Simulation summary

PBE predicts that BaMnSb2 (I4/mmm, tetragonal) (uniaxial [110] strain of -0.75%) has an average transverse strain of 0.186 %.
PBE predicts that PdRuNi2Ge2Si2 (Pm) has a density of states N(E) averaged over approximately E_F ± 0.4 eV of 0.298 states/eV per atom.
GFN1-xTB (tight binding) predicts that Ga3InO6 (Cm, monoclinic) (external pressure of 7.5 GPa) has a volume per atom of 11.2 Å3/atom.
BLYP predicts that Hg4ZnSe5 (R3m, rhombohedral) ((0001) in-plane biaxial strain of -0.5%) has a volume per atom of 29.9 Å3/atom.
rev-vdW-DF2 predicts that MoReS4 (P-6m2, hexagonal) has a volume per atom of 17.7 Å3/atom.
PET-OMat-S (machine-learned potential) predicts that Mg2TiGeO6 (R3, rhombohedral) has a B_0 of 161 GPa.
PBEsol predicts that GeBi2Te4 (I-4m2) has a formation energy per atom of -0.04 eV atom⁻¹. Experimentally, GeBi2Te4 (alloy, R-3m) has a formation enthalpy of -114 kJ/mol (quantitative DTA).
PBE predicts that FePt (iron platinum) (Pm-3m, cubic) (lattice parameters set to FeNi values) has a density of states N(E) averaged over approximately E_F ± 0.2 eV of 1.312 states/eV per atom, a mean Fermi velocity ⟨v_F⟩ of 3.601 10⁵ m/s and a maximum site-projected spin moment of 2.525 μ_B. When unstrained FePt (P4/mmm) is measured, the ordered moment is 2.8 μB (for Fe).
AM05 gives TiO2 (P3121) a calculated band-gap energy of 3.39 eV. When TiO2 (phase not stated) is measured, the band gap is 3.0 eV (bulk).
PBE predicts that Fe3Co8Si5 (Pm-3m, cubic) has a lattice parameter a of 5.611 Å.
MACE-MPA-0 (machine-learned potential) gives LuYSc2O6 (P4/mmm, tetragonal) a formation energy per atom of -3.14 eV atom⁻¹.
MACE-MPA-0 (machine-learned potential) predicts that InNO4 (P3_121, trigonal) has a volume per atom of 10.6 Å3/atom.
SCAN predicts that W4MoN5 (P-6m2) (-0.5% uniaxial strain along [0001]) has a calculated band-gap energy of 0.00 eV.
r2SCAN predicts that Fe5Co3Ni2 (Cmmm, orthorhombic) has a net magnetic moment μ of 2.02 μB/atom.
PBE predicts that NbN (Fm-3m) has a B_0 of 307 GPa. As measured, it has a bulk modulus of 292 GPa (single crystal, from measured single-crystal elastic constants).
PBEsol predicts that perovskite SrTaNO2 (I4/mcm) (+4.5% biaxial strain in the (100) plane) has an electron effective mass m* of 0.45 m₀.
PBEsol gives hcp thallium metal a density of states N(E) averaged over approximately E_F ± 0.2 eV of 0.413 states/eV per atom and a mean Fermi velocity ⟨v_F⟩ of 11.53 10⁵ m/s.
PBEsol predicts that calcite-type gallium borate ((10-10) in-plane biaxial strain of +3%) (remark: doubtful) has a harmonic average of the effective mass of holes over crystal directions of 1.587 m₀.
PBE predicts that Nb8C5N (Cmmm, orthorhombic) has a density of states N(E) averaged over approximately E_F ± 0.4 eV of 0.415 states/eV per atom.
PBE gives a 2D slab of AuHO2 (uniaxially strained by +1.5% along a shortest lattice vector) (remark: doubtful) an electron affinity χ of 5.08 eV.
PET-OMat-S (machine-learned potential) gives MnZn3 (P4/mmm) (+2.25% biaxial strain in the (100) plane) (remark: doubtful) an E_strain of 5.628 meV per atom and an avg. in-plane stress (+ = tension) of 2.682 GPa.
PBE+U gives BaCr2P2O10 (Fddd, orthorhombic) a lattice parameter a of 7.407 Å, a b-axis lattice constant of 11.97 Å and a lattice constant c of 16.39 Å.
HSE06 predicts that Pb2SeTe (P3m1, trigonal) has a calculated min. direct gap of 1.308 eV. In experiments on PbSe0.5Te0.5 (alloy, Fm-3m), the band gap is 0.3 eV (300 K, optical gap).
PET-OMat-S (machine-learned potential) gives Ru3ZnN (Pm-3m, cubic) a G_H of 117.6 GPa, an E_Hill of 303.0 GPa, an elastic constant C11 of 429.4 GPa, an elastic constant C12 of 143.1 GPa, an elastic constant C44 of 103.1 GPa and a Poisson's ratio ν_H in the Hill approximation of 0.288.